Calculated properties

compound	space group	system	experimental value	theory	remark	result
Cs2TlGaTe4	C2/c, #15	-	-	r2SCAN	-	elastic shear modulus 7 GPa; Young's modulus 18 GPa
Ga3SiAs3	R3, #146	-	-	DD-r2SCANH with spin-orbit coupling	-	calculated E_gap 1.54 eV
perovskite BaZrS3	Pnma, #62	-	band gap 1.81 eV (distorted perovskite, ceramic, 300 K, photoluminescence)	HSE06	-	calculated E_gap 1.80 eV
Cs2InGaTe4	C2/c	temperature: 300	-	r2SCAN+rVV10	-	maximum directional lattice thermal conductivity at 300 K from the Boltzmann transport equation with r2SCAN 0.31 W/m-K; r2SCAN-BTE orientationally averaged lattice thermal conductivity at 300 K in the isotopically pure limit 0.26 W/m-K; four-phonon contribution to the total scattering rate of heat-carrying phonons at 300 K (BTE, r2SCAN) 25.5 %; phonon mean free path at 50% cumulative lattice thermal conductivity at 300 K (BTE, r2SCAN) 8.2 nm; lattice thermal conductivity κ_a at 300 K from r2SCAN BTE calculations 0.29 W/m-K; κ_lat,b (300 K, BTE, r2SCAN) 0.31 W/m-K
AgBi8Cu7O8S8	P-4m2, #115	-	-	r2SCAN+rVV10	-	elastic shear modulus 39 GPa; Young's modulus 103 GPa
CdZnSb3As	P21/c, #14	-	-	r2SCAN	-	average volume per atom 31.1 Å³/atom
galena (PbS)	Fm-3m	-	volume 26.15 Å³/atom (diffraction)	r2SCAN	-	average volume per atom 26.7 Å³/atom
LiScSi	Pnma	-	-	r2SCAN	-	formation energy -0.59 eV per atom
Li2In2AlGe2As	Cmc21, #36	-	-	r2SCAN	-	average volume per atom 21.4 Å³/atom
GaN	-	temperature: 300	thermal conductivity 210 W/(m K) (300 K)	Boltzmann equation in r2SCAN	-	directionally averaged lattice contribution to the thermal conductivity at 300 K (DFT, r2SCAN) 230.4 W/m-K; minimum over directions of the lattice thermal conductivity κ_l at 300 K from r2SCAN Boltzmann transport 229.64 W/m-K; anisotropy factor κ_lat(max)/κ_lat(min) at T = 300 K from the BTE with the r2SCAN meta-GGA 1.01; mean relative phonon linewidth at 300 K (BTE, r2SCAN) 0.17 %; Wigner coherence term as a fraction of the total lattice thermal conductivity at 300 K (r2SCAN, Boltzmann transport) 0.02 %
In2VTe4	P-3m1, #164	-	-	r2SCAN+rVV10	without scattering by spins	lattice thermal conductivity κ_a at 300 K from r2SCAN BTE calculations 8.14 W/m-K; κ_lat,b (300 K, BTE, r2SCAN) 8.14 W/m-K; r2SCAN BTE lattice thermal conductivity along c at 300 K 1.13 W/m-K; r2SCAN-BTE orientationally averaged lattice thermal conductivity at 300 K in the isotopically pure limit 5.89 W/m-K; maximum directional lattice thermal conductivity at 300 K from the Boltzmann transport equation with r2SCAN 8.14 W/m-K
GaSi2AsTe6	R3, #146	temperature: 600, bands: hse06, carriers: holes, doping: 19	-	perturbation theory (r2SCAN)	-	electronic relative permittivity ε_el provided to AMSET 16.1
Ga8Bi3Sb5	P-4, #81	gap: HSE06	-	Meep, on r2SCAN+rVV10	-	mask's best-focus shift between two pitches 15.5 nm; photomask dense-line image contrast 92.1 %
Li2Sc3Mg2Ni4Zn3Sb7	I-4m2, #119	-	-	HSE06	-	average volume per atom 19.5 Å³/atom
LiMgAu2Sn2	P-4m2, #115	-	-	PBEsol	-	average volume per atom 21.5 Å³/atom
CaYTe2	Fd-3m, #227	-	-	r2SCAN	-	elastic shear modulus 30 GPa; Young's modulus 76 GPa